Simulation summary

r2SCAN+rVV10 gives orthorhombic FeSr3BaO5 in Pmmm a mean atomic volume of 16.6 A^3/atom. DFT-r2SCAN predicts that orthorhombic CuRbF3 in C222_1 has a mean atomic volume of 15.0 A^3/atom. DFT-PBE gives LiB3O5 in P21 a mean atomic volume of 7.5 A^3/atom. Measurements on LiB3O5 (Pna21) find a volume of 8.91 Å³/atom (273 K, diffraction). DFT-r2SCAN gives ScRu4Si3 in Im-3m a mean atomic volume of 13.1 A^3/atom.